r²SCAN run on tetragonal Mg2SeS [P-4m2, #115] finished: κL along a at 300 K (BTE, r2SCAN) = 22.05 W/m·K, b-axis lattice thermal conductivity at 300 K from the Boltzmann transport equation with r2SCAN = 22.05 W/m·K, lattice thermal conductivity along [001] at 300 K obtained by solving the BTE with r2SCAN force constants = 17.12 W/m·K, Λ at κ_cum/κL = 0.5 (r2SCAN phonon BTE, 300 K) = 100.2 nm, lattice contribution to the thermal conductivity at 300 K (directional average, single isotope per element, r2SCAN + BTE) = 21.84 W/m·K, fractional four-phonon contribution to the inverse lifetime of heat-carrying phonons at 300 K from Boltzmann transport theory at the r2SCAN level = 10.4 %
r2SCAN+rVV10 run on pyrochlore Mn2In2O7 finished: largest local moment = 2.54 Bohr magnetons, volume magnetization μ0M = 0.61 T, min(E_non-FM) − EFM = 9 meV per magnetic atom
r²SCAN run on NbNiAs2 [Pnma] finished: ωp,mid/ωp,max (principal values) = 0.97, solar absorptance αs (flat surface) = 47 %, luminous transmittance in daylight (200 nm film) = 0.00 %, localized surface plasmon resonance quality factor −ε1/ε2 at 555 nm = 0.00, reflectance (555 nm) = 47 %, reflectance difference between polarizations at 555 nm = 6 points
r²SCAN run on Mo2MnB2 [P4/mbm] finished: largest local moment = 2.75 Bohr magnetons, volume magnetization μ0M = 0.00 T, spin polarization ratio at the Fermi energy (absolute value) = 0.00 %, min(E_non-FM) − EFM = -20 meV per magnetic atom
r²SCAN run on Au2InGaO4 [P-3m1] finished: shear modulus = 43 GPa, elastic modulus = 118 GPa
r²SCAN run on tetragonal RbNb4O5F [P4/mmm, #123] finished: transport spin polarization (negative if minority spins dominate) = 0.00 %, minimum directional plasma frequency = 0.82 eV, highest Drude plasma frequency along any direction = 3.10 eV, product of bulk resistivity and electron mean free path = 35.3 10⁻¹⁶ Ω m², resistivity × electron MFP, best axis = 24.8 10⁻¹⁶ Ω m², ρλ along the worst axis = 237.3 10⁻¹⁶ Ω m²
G0W0 with spin-orbit coupling run on tetragonal Bi2OTe2 [P4/nmm, #129] finished: calculated bandgap = 0.52 eV
HSE run on alpha-Bi2O3 [P21/c] finished: calculated Eg^dir = 3.51 eV [measured: Bi2O3 (β, tetragonal, P-421c): band gap 2.58 eV]
strained cells' stresses (r2SCAN) run on rhombohedral indium gallium zinc oxide [R3m, #160] finished: longitudinal modulus used as AMSET input = 265 GPa
r2SCAN+rVV10 run on triclinic Cs2Cu2Sb2Se5 [P-1, #2] finished: formation energy from the elements = -0.66 eV atom⁻¹
r²SCAN run on CoNi4H [R-3m] finished: formation energy from the elements = 0.02 eV atom⁻¹
r²SCAN run on orthorhombic CoRu3 [Cmmm, #65], (001) facet finished: E_vac − EF = 4.49 eV
HSE run on orthorhombic Sr2Sc2O5 [Pbam, #55], temperature: 300 finished: phonon thermal conductivity along c at 300 K from Boltzmann transport calculations with the HSE06 hybrid functional = 2.65 W/m·K
r2SCAN+rVV10 run on tetragonal AgSnTe2 [P4/mmm, #123], (102) facet finished: E_surf = 0.47 J m⁻²
r²SCAN run on triclinic Cu3Ta2O8 [P-1, #2] finished: magnetic moment = 0.00 μB/atom
r2SCAN+rVV10 run on La2MgGeO6 [R-3] finished: formation energy from the elements = -3.19 eV atom⁻¹
r²SCAN run on orthorhombic BaPb [Cmcm, #63] finished: minimum directional plasma frequency = 1.06 eV, highest Drude plasma frequency along any direction = 2.77 eV, a-axis plasma frequency = 2.22 eV, ωp (E ∥ b) = 1.06 eV, c-axis plasma frequency = 2.77 eV, rms group velocity of electrons at the Fermi energy = 5.19 10⁵ m/s
r2SCAN0 run on monoclinic Na3Lu(PO4)2 [C2/m, #12] finished: static k value = 13.2
G₀W₀@r2SCAN (with r2SCAN's spin-orbit coupling added) run on α-strontium metasilicate [C2/c, #15] finished: calculated lowest direct G₀W₀ quasiparticle gap including SOC = 7.89 eV, calculated difference between the direct and fundamental band gaps (G0W0+SOC) = 0.06 eV
r²SCAN run on akermanite dicalcium magnesium disilicate finished: mean atomic volume = 12.7 Å3/atom [measured: volume 12.81 Å³/atom (diffraction)]
the Boltzmann equation for a metal (on r2SCAN's electron-phonon coupling, with PBEsol's spin-orbit correction) run on orthorhombic BaIrIn2 [Cmcm, #63] finished: electronic mean free path ℓ at T = 300 K from r²SCAN, with any spin–orbit coupling correction included = 5.3 nm, phonon-limited electrical resistivity at 300 K (r2SCAN, including any spin-orbit correction) = 48.30 μΩ-cm, r2SCAN square-wire resistivity ρ (w = 8 nm, T = 300 K, any SOC correction included) = 46.5 μΩ-cm, τ_Drude(300 K) = 9.6 fs, maximum-to-minimum directional resistivity ratio from r2SCAN with any spin-orbit coupling correction = 3.14, minimum over directions of the phonon-limited resistivity ρ at 300 K (r2SCAN, with SOC correction if any) = 31.64 μΩ-cm
HSE run on rhombohedral SrCa2(PO4)2 [R-3, #148] finished: optical dielectric constant = 2.88, frequency of the softest optical mode at the Brillouin-zone center = 85 1/cm, maximum zone-center phonon frequency with LO-TO splitting = 1176 1/cm
r2SCANh run on orthorhombic Pb2PtO4 [Pbam, #55] finished: optical dielectric constant = 6.00, frequency of the softest optical mode at the Brillouin-zone center = 38 1/cm, maximum zone-center phonon frequency with LO-TO splitting = 625 1/cm
r²SCAN run on rhombohedral CeRh4Zn3 [R-3m, #166] finished: bulk modulus = 165 GPa